Computed values

According to r²SCAN, Mg5Ag5Ga2 (C2/m) has a D(EF) of 0.27 per eV per atom.

At the r²SCAN+rVV10 level, Ba2PtS3 (Immm, no. 71) shows a net spin moment with SOC of 0.00 μB per formula unit.

At the r²SCAN+rVV10 level, CrSiTe3 (chromium silicon telluride) (R-3, no. 148) shows a shear elastic modulus of 19.3 GPa, a Young's modulus E of 48.0 GPa, a Poisson's ratio of 0.24, a density ρ of 5.51 g/cm³, an inverse volume compressibility of 24.6 GPa and a Ranganathan–Ostoja-Starzewski anisotropy index of 3.9. When it is measured, the density is 5.621 g/cm³ (hexagonal, calculated from X-ray cell) and the bulk modulus is 37 GPa.

According to HSE, SrInSnH (P3m1) has a calculated min. direct gap of 1.21 eV, a bandgap calculated with spin–orbit coupling (SOC) of 0.57 eV and a calculated min. direct gap (incl. SOC) of 1.00 eV.

According to r²SCAN, PuRuF6 (P-1) has a ΔHf of -2.95 eV atom⁻¹.

At the r²SCAN+U+rVV10 level, Cs2MnGeBr6 (Fm-3m, no. 225) shows a shortest Mn–Br bond length of 2.67 Å, a shortest Ge–Br bond length of 2.77 Å and a shortest Cs–Br bond length of 3.85 Å.

At the r²SCAN+rVV10 level, AgAu2F8 (P-1, no. 2) shows an average Bader charge of Ag of 1.31 e, an average Bader charge of Au of 1.59 e and an average Bader charge of F of -0.56 e.

At the r²SCAN level, BaNi2Si (Pmmn, no. 59) shows a modulus of the nickel nuclear quadrupole coupling e²Qq/h of 22.6 MHz, a highest Ni NQR frequency of 11.4 MHz, an electric field gradient Vzz at Si of 3.60 ×10²¹ V/m² and an asymmetry parameter of the electric field gradient at Si of 0.25.

According to r²SCAN+rVV10, InBi5 (Cmmm) has a mean Bader basin volume V_Bader of In of 27.9 Å³ and a mean Bader basin volume V_Bader of Bi of 31.4 Å³.

According to r²SCAN+rVV10, SrIn2Bi2 (Cmcm, no. 63) has an average imaginary part of the interband relative permittivity (800–2500 nm) of 39.

At the r²SCAN level, AgZn3 (Pmm2, no. 25) shows an Ag 4d contribution to N(EF) in states per eV per Ag atom of 0.033 and a Zn 3d contribution to N(EF) in states per eV per Zn atom of 0.004.

At the r²SCAN level, Zr8Si (I4/mmm, no. 139) shows a D(EF) of 0.88 per eV per atom.

At the r²SCAN+U level, Ba4FePu3O12 (P-1, no. 2) shows a Ba 5p electron count per atom (filled states) of 5.9, a DOS-weighted average of E − E_VBM over occupied Ba 5p states of -12.07 eV, a Fe 3d electron count per atom (filled states) of 5.6, a DOS-weighted average of E − E_VBM over occupied Fe 3d states of -6.41 eV, a Pu 6d electron count per atom (filled states) of 1.5 and a DOS-weighted average of E − E_VBM over occupied Pu 6d states of -3.83 eV.

At the r²SCAN+rVV10 level, Tl2BiP2S7 (C2/c, no. 15) shows an electric field gradient Vzz at Bi of -11.2 ×10²¹ V/m², an asymmetry parameter of the electric field gradient at Bi of 0.45, a modulus of the bismuth nuclear quadrupole coupling e²Qq/h of 114 MHz and a highest Bi NQR frequency of 18.8 MHz.

According to r²SCAN, Na3Ir(NO2)6 (sodium hexanitroiridate(III)) (R-3m, no. 166) has an average Bader charge of Na of 0.91 e, an average Bader charge of Ir of 1.34 e, an average Bader charge of N of 0.47 e and an average Bader charge of O of -0.57 e.

At the r²SCAN+rVV10 level, Cs3TlMg2Br8 (P-3m1, no. 164) shows a ΔHf of -1.72 eV atom⁻¹.

At the r²SCAN level, Mg4ZrTa3N8 (R-3m, no. 166) shows a D(EF) of 0.23 per eV per atom.

At the r²SCAN level, SrNiGa (C2/m) shows a perceptual lightness L* of 79, an a* value of 0.00, a b* of 4 and a C*ab of 4.

At the r²SCAN level, VMo4 (C2/m) (remark: metallic, and in good metals electrons carry most of the heat) shows a Pugh ratio (K/G) of 2.28, a vl of 6.56 km/s, a transverse sound velocity of 3.45 km/s, a vm of 3.86 km/s, a Debye temperature θD of 465 K and a minimum lattice thermal conductivity of 1.2 W/mK.

At the r²SCAN shifted to the HSE06 gap level, SrMg2MnSe4 (Cmcm) shows an index of refraction for a-polarized light (589 nm) of 2.56, a n (E ∥ b, λ = 589 nm) of 2.53 and an index of refraction along c at a wavelength of 589 nm of 2.55.

At the r²SCAN level, norbergite (Mg3SiO4F2) shows a shear elastic modulus of 73.3 GPa, a Young's modulus E of 183 GPa, a Poisson's ratio of 0.25, a density ρ of 3.21 g/cm³, an inverse volume compressibility of 122 GPa and a Ranganathan–Ostoja-Starzewski anisotropy index of 0.10. As measured, it has a density of 3.194 g/cm³ (norbergite, 298 K, X-ray diffraction).

At the r²SCAN level, La2Rh4BiSb3 (P-4m2, no. 115) shows a ΔHf of -0.85 eV atom⁻¹.

According to r²SCAN+U shifted to the HSE06 gap, Bi2MnFeO6 (P1, no. 1) has a long-wavelength refractive index of 2.43, an electronic dielectric constant of 5.88, a n(589 nm) of 2.55, a long-wavelength birefringence of 0.129, an optical birefringence at 589 nm of 0.158 and an Abbe value of 14.

At the r²SCAN level, Ag3Au2Zn2 (Immm, no. 71) shows a 450 nm reflectance of 62 %, a 550 nm reflectance of 80 %, a 633 nm reflectance of 79 % and a 650 nm reflectance of 81 %.

At the r²SCAN+rVV10 level, LiAlCr4Te8 (F-43m, no. 216) shows a cell volume per atom of 26.6 A^3/atom.

According to r²SCAN, Rh2In2Ga (P4/mbm, no. 127) has a cell volume per atom of 17.4 A^3/atom.

According to r²SCAN, Ti2Co12P7 (P-6, no. 174) has an unscreened plasma frequency of 0.84 eV, a root-mean-square Fermi velocity of 0.84 ×10⁵ m/s, a bulk resistivity × electron mean free path of 65.1 ×10⁻¹⁶ Ω m², a min. plasma freq. of 0.71 eV, an ωp,max of 1.05 eV and an electrical resistivity times electron mean free path (ρ·λ) for transport along the best axis of 39.2 ×10⁻¹⁶ Ω m².

At the r²SCAN level, VFeNi6 (P4/mmm, no. 123) shows a ΔHf of -0.15 eV atom⁻¹.

According to r²SCAN+rVV10, FrHg5Cl11 (C2/m, no. 12) has a calculated min. direct gap of 3.09 eV, a bandgap calculated with spin–orbit coupling (SOC) of 3.00 eV and a calculated min. direct gap (incl. SOC) of 3.00 eV.

According to r²SCAN, NiAs-type PtPb has a σ_abs/V for a small spherical nanoparticle in water at λ = 400–700 nm of 17 μm²/μm³ and a σ_abs/V for a small spherical nanoparticle in water at λ = 700–1350 nm of 3.8 μm²/μm³.

According to r²SCAN, ordered BaGa0.5Al1.5 (Pmm2, no. 25) has a mean Bader basin volume V_Bader of Ba of 30.6 Å³, a mean Bader basin volume V_Bader of Ga of 37.5 Å³ and a mean Bader basin volume V_Bader of Al of 28.4 Å³.

At the GW (G0W0 from r²SCAN) level, Zn3MnSe4 (I-42m) shows a calculated min. direct gap of 2.68 eV, a bandgap calculated with spin–orbit coupling (SOC) of 2.60 eV, a Z_VBM of 0.76 and a Z(CBM) of 0.80.